Within r²SCAN, CaV4O11 in C2/m is found to have a calculated least direct gap of 2.47 eV.
As measured, SnSe (Pnma) has a density of 6.13 g/cm³. As measured, SnSe (orthorhombic layered Pmcn, Pnma) has a smallest direct gap of 1.05 eV (300 K, polarised white-light reflection/transmission). SnSe in P-3m1 was studied in HSE, where its calculated least direct gap equals 1.52 eV and its density equals 4.81 g/cm³.
orthorhombic ZnBe2Te3 in Cmc2_1 was studied in HSE, where its calculated least direct gap equals 2.98 eV, its density equals 5.30 g/cm³ and its energy above competing phases equals 14 meV/atom.
Within HSE, monoclinic HgCdO2 in C2/m is found to have a calculated least direct gap of 1.99 eV.
monoclinic CaFeSbO5 in C2/c was studied in r2SCAN+U, where its calculated least direct gap equals 2.98 eV and its calculated band gap with spin-orbit coupling equals 2.98 eV.
Measurements on CrNbO4 (alloy, P42/mnm) find a band gap of 2.39 eV (UV-vis diffuse reflectance). Within HSEsol, triclinic CrNbO4 in P-1 is found to have a calculated least direct gap of 3.02 eV, a calculated band gap with spin-orbit coupling of 2.95 eV, a density of 5.57 g/cm³ and an energy above competing phases of 15 meV/atom.
Within HSE, rhombohedral GaAl(BO3)2 in R-3 is found to have a calculated least direct gap of 7.06 eV and a calculated band gap with spin-orbit coupling of 7.05 eV.
triclinic GeCOF6 in P1 was studied in HSE, where its calculated least direct gap equals 6.91 eV.